{"formula": "NbSiC₂", "sg": "P3m1", "case": "+2% axial strain in the [112̄0] direction", "xc": "PBEsol", "volume [Å³/atom]": 12.2}
{"formula": "Cu₂PdSn", "sg": "F4̄3m", "xc": "PET-OMat-S (machine-learned potential)", "heat of formation [eV per atom]": -0.17}
{"formula": "Cs₂GeI₆", "sg": "Fm3̄m", "xc": "TASK", "computed E_gap [eV]": 0.00}
{"formula": "D022 TiAl₃", "xc": "EAM (force field)", "remark": "doubtful: it relaxed to a cell whose proportions differ from the given one's by over 8%", "single-crystal elastic constant C44 [GPa]": 62.21, "Poisson's ratio from the Hill-averaged bulk and shear moduli": 0.309, "polycrystalline P-wave velocity [km/s]": 7.499, "transverse sound velocity vt of the polycrystalline aggregate [km/s]": 3.939, "θD^el [K]": 513.3, "experimental value": "C44 92 GPa (tetragonal, single crystal), Poisson's ratio 0.18, Debye temperature 681 K (single crystal, 295 K, from elastic constants, ultrasonic velocities)"}